DFT results

crystal, space group, case, functional, remark, result
NaBeN, P4/nmm, (001) surface, r2SCAN, -, γ_surf 0.1 J/m²
TiRhGe (titanium rhodium germanide), "Pnma, no. 62", -, r2SCAN, -, density 8.20 g/cm³; energy above the convex hull of competing phases 13 meV/atom; cohesion energy 5.49 eV per atom; Fermi-level density of states 0.79 per eV per atom
Cu12AsSe3S2, "P-1, no. 2", -, PBEsol, -, E_f -0.1 eV per atom
Rb2Mg17Te18 (rubidium magnesium telluride), "P-4m2, no. 115", -, HSE06, -, calculated smallest direct gap 2.65 eV
Ra2Zr6N9 (radium zirconium nitride), "P-1, no. 2", -, r2SCAN, -, rigidity modulus 64 GPa; modulus of elasticity 167 GPa
TaCaNaKAs3, "Pnma, no. 62", -, r2SCAN, -, rigidity modulus 19 GPa; modulus of elasticity 47 GPa
ZrHf4C4N, "C2/m, no. 12", dilute limit of Cu doping, r2SCAN, -, solution enthalpy ΔH_sol of copper 2.26 eV; Cu solution enthalpy at saturation 2.34 eV; volume change per Cu solute atom 10.6 Å3; change in heat of solution ΔH_sol on going from the elemental reference to saturation 0.08 eV
Mg2RhCuSb2 (magnesium rhodium copper antimonide), "I-42d, no. 122", (110)-oriented surface, r2SCAN, "on (110), nearest to Rh", "Ea(H2(g) dissociative adsorption, r2SCAN) 0.04 eV"
Na12V4O17, "Pm, no. 6", -, HSE06, -, calculated E_gap 4.9 eV
Hf5Ca3C5O3, "P4/mmm, no. 123", -, PBEsol, -, E_f -1.7 eV per atom
TiV2ZnC2 (titanium vanadium zinc carbide), "P63/mmc, no. 194", compare: mixture, PBEsol, -, volume calculated with the PBEsol functional 11.16 Å³/atom; PBEsol formation enthalpy ΔHf at 0 K -0.582 eV per atom
GaAs3O6, "P31c, no. 159", substitutional nitrogen impurity at the oxygen site, "the study of a defect (r²SCAN+rVV10, along one configuration coordinate)", relaxed again to an a axis 7% shorter than its try's, RT width of the acceptor PL band 0.57 eV; Huang-Rhys factor of the defect 10.6
SeS, "P3221, no. 154", -, G0W0 with spin-orbit coupling, -, calculated E_gap 3.0 eV
NbBi3O5Cl4, "P21/m, no. 11", -, r²SCAN+rVV10, -, volume per atom 19 Å³/atom
Sr2CdIrO6 (strontium cadmium iridium oxide), "P21/c, no. 14", -, HSE06, -, calculated smallest direct gap 2.06 eV
AcP (actinium phosphide), "P63/mmc, no. 194", -, r2SCAN, -, volume per atom 32 Å³/atom
Ga(OH)2Cl, C2/c, -, HSE06, -, calculated smallest direct gap 6.18 eV; calculated band gap in the presence of spin-orbit coupling 6.11 eV
La2Al4O9 (lanthanum aluminum oxide), "Pbam, no. 55", -, "r²SCAN+U, at the ground state's structure", -, estimated EC − E_5d(Ce³⁺) 0.72 eV
Ti3C2N, "P4/nmm, no. 129", -, r2SCAN, -, volume per atom 10 Å³/atom
Ca2Y2Mn2O9 (calcium yttrium manganese oxide), "P321, no. 150", -, HSE06, the magnetic order is undecided, total magnetic moment per atom 0.0 μB per atom
NaZn3InTe5, P213, -, r²SCAN+rVV10, -, volume per atom 29 Å³/atom
K2MgO2, Ibam, -, r2SCAN, -, density 2.65 g/cm³; energy above the convex hull of competing phases 11 meV/atom; cohesion energy 3.71 eV per atom
La4Ni15Br (lanthanum nickel bromide), "R-3m, no. 166", -, r2SCAN, -, E_f -0.2 eV per atom
Rb2GdScO4 (rubidium gadolinium scandium oxide), "P-31m, no. 162", -, an estimate of Ce³⁺'s light (r²SCAN+U ΔSCF and a learned potential's force constants), -, estimated Stokes shift of the Ce³⁺ emission 0.28 eV; estimated bandwidth of each component of the Ce³⁺ emission doublet at 300 K 232 meV